LDA predicts that CsTiSSe in Pmm2 has a D_calc of 3.895 g/cm^3, a mean nearest-neighbor separation of 2.570 Å, a lattice constant a of 3.916 Å, a lattice constant b of 4.074 Å, a cell length c of 7.798 Å and a mean bond length between the Cs site and its 4 nearest neighbours of 3.304 Å.

PET-MAD-S 1.6 (machine-learned potential) gives AgCuPdIn in F-43m, No. 216 an elastic tensor component C11 of 111.4 GPa, an elastic tensor component C12 of 112.8 GPa and an elastic tensor component C44 of 53.47 GPa.

B3LYP gives In9Al2GaTe3Se9 in P31m, No. 157 a computed bandgap of 1.55 eV.

RPBE gives PbTiO2Se in P4mm a cell volume per atom of 18.7 Å³ per atom.

HSE06@PBE predicts that ordered Ge0.5Si0.5O2 in P21, No. 4 (6 GPa) has a computed bandgap of 6.08 eV.

PBE gives MnSe in R-3m, No. 166 (2 GPa) a magnetization M of 0.00 μB per atom.

PBEsol predicts that TaReS3Te in P3m1 has an average DOS within approximately ±0.2 eV of the Fermi level of 0.949 states/eV per atom.

PET-OMAD-S (machine-learned potential) gives CoNiSi2 in P21, No. 4 (-1% uniaxial strain parallel to [100]) a cell volume per atom of 10.8 Å³ per atom.

MACE-MPA-0 (machine-learned potential) predicts that Y2RhZn in P4/mmm, No. 123 has an elastic tensor component C44 of 32.15 GPa, an isotropic Poisson ratio (VRH) of 0.313, an aggregate compressional wave velocity V_P of 4.324 km s⁻¹, a shear sound speed (polycrystalline) of 2.257 km s⁻¹ and a Debye temperature from elastic constants of 270.2 K.

PBE predicts that TaNbCN in Imm2, No. 44 has an average DOS within approximately ±0.4 eV of the Fermi level of 0.507 states/eV per atom.

r²SCAN predicts that NbVCSn in Pmm2, No. 25 (10 GPa) has a computed bandgap of 0.00 eV.

PET-OMat-S (machine-learned potential) gives NaZn2Ga2 in I4/mmm a ΔH_f of -0.07 eV atom⁻¹.

PBE predicts that TaLuS2 in P-6m2, No. 187 has a D_calc of 8.261 g/cm^3, a mean nearest-neighbor separation of 2.544 Å, a lattice constant a of 3.394 Å, a cell length c of 8.464 Å and a mean bond length between the Lu site and its 2 nearest neighbours of 2.683 Å.

r²SCAN predicts that Zr2SbAs3S12 in Pm has a D_calc of 2.887 g/cm^3, a mean nearest-neighbor separation of 2.236 Å, a lattice constant a of 7.182 Å, a lattice constant b of 9.752 Å, a cell length c of 7.513 Å and a conventional-cell β of 92.85 °.

PBEsol predicts that T2-MgAl2C2 ((0001)-plane biaxial strain: +1.2%) has a directional harmonic mean hole mass ⟨1/m_h*⟩⁻¹ of 0.618 mₑ, an E_strain of 4.007 meV atom⁻¹ and an average of the two in-plane principal stresses (tension taken as positive) of 4.635 GPa.

MACE-MPA-0 (machine-learned potential) gives Pb2NbSnO6 in P4mm (remark: doubtful: it relaxed to a cell whose proportions differ from the given one's by over 8%) a softest optical mode frequency at q = 0 (negative if unstable) of -104.1 cm⁻¹.

SevenNet-l3i5 (machine-learned potential) predicts that BaCaHf2O6 in Pm has a bulk elastic modulus of 143 GPa.

PET-OMAD-S (machine-learned potential) gives ordered Zn0.5Hg0.5Se0.75Te0.25 in Pm, No. 6 (+2.4% axial strain along [100] at fixed cross-section) an E_strain of 4.589 meV atom⁻¹ and a σ_uniaxial (tensile > 0) of 2.237 GPa.

r2SCAN+D3(BJ) gives In2SbBi in P4mm, No. 99 (remark: doubtful: it includes the strain energy of another functional's geometry) a ΔH_f of -0.01 eV atom⁻¹.

Stillinger-Weber (force field) predicts that Hg6SSe4Te in P3m1, No. 156 has a polycrystalline shear modulus in the Voigt-Reuss-Hill approximation of 17.74 GPa, an E_VRH of 47.69 GPa, an elastic tensor component C11 of 74.23 GPa, an elastic tensor component C12 of 40.00 GPa, an elastic tensor component C13 of 37.30 GPa and an elastic tensor component C33 of 82.14 GPa.

PBE+D3(BJ) predicts that HfSTe in R3m, No. 160 (at the lattice parameters of MoSTe) has a computed bandgap of 0.00 eV.

GFN1-xTB (tight binding) gives 3R-MoS2 (4 GPa) (remark: doubtful: it relaxed to a cell whose proportions differ from the given one's by over 8%) a softest optical mode frequency at q = 0 (negative if unstable) of 249.9 cm⁻¹.

PBE predicts that ordered Zr1.5Ti0.5O3Se in Pm, No. 6 (6 GPa) has a directional harmonic mean hole mass ⟨1/m_h*⟩⁻¹ of 0.564 mₑ.

PBEsol predicts that YSc3InN5 in R3m, No. 160 (shear strain of +0.75% between the [1-100] and [0001] directions) has an E_strain of 0.231 meV atom⁻¹ and a σ_shear of 0.827 GPa.

optB88-vdW gives ordered Sn0.125Ge0.875Se in Cm, No. 8 a computed direct band gap of 1.030 eV.

LDA gives Au in I4/mmm, No. 139 an elastic tensor component C44 of 45.61 GPa.

PET-OMat-S+D3(BJ) (machine-learned potential) gives InTe in P-6m2, No. 187 an elastic tensor component C44 of 10.56 GPa.

WC gives PtCu6Al in R-3m, No. 166 (remark: doubtful: it includes the strain energy of another functional's geometry) a ΔH_f of -0.11 eV atom⁻¹.

r²SCAN predicts that HfGe2SiO8 in C2/m, No. 12 (at the lattice parameters of HfTi2SiO8) has a computed bandgap of 2.58 eV.

revTPSS predicts that LuGa2AlO6 in R3, No. 146 has a cell volume per atom of 10.2 Å³ per atom.

PBE gives AlTaO4 in C2/m, No. 12 ((001)-plane biaxial strain: -2.4%) a cell volume per atom of 11.6 Å³ per atom. Experimentally, unstrained AlTaO4 (C2/m) has a volume of 11.73 Å³/atom (diffraction).

PET-MAD-S 1.6 (machine-learned potential) gives AlGaSe2Te in R3m (remark: doubtful: it includes the strain energy of another functional's geometry) a ΔH_f of -0.55 eV atom⁻¹.